Simulation summary

anatase-type ZrO₂, lattice parameters set to SnO₂ values by DFT (PBE) (remark: without LO-TO splitting) → top zone-centre optical mode 600 1/cm; vs measured: unstrained ZrO2 (monoclinic, P21/c): highest zone-centre phonon = 753 cm⁻¹ (powder, Raman spectroscopy)
Pd4BC (I422) by PET-OMat-S (machine-learned potential) (remark: without LO-TO splitting) → top zone-centre optical mode 225 1/cm
MgZnSe2 (P3m1) by PET-OMat-S+D3(BJ) (machine-learned potential) (remark: without LO-TO splitting) → top zone-centre optical mode 297 1/cm
Ti₇IrSi₈ (Pm, monoclinic) by MACE-MPA-0 (machine-learned potential) (remark: without LO-TO splitting) → top zone-centre optical mode 392 1/cm